Benchmark for Tm2CuB4O10 (P21/c)

Volume. Calculations give 8.83 Å³/atom with r²SCAN+U and 8.83 Å³/atom with r²SCAN. Measurements give 8.90 Å³/atom (diffraction).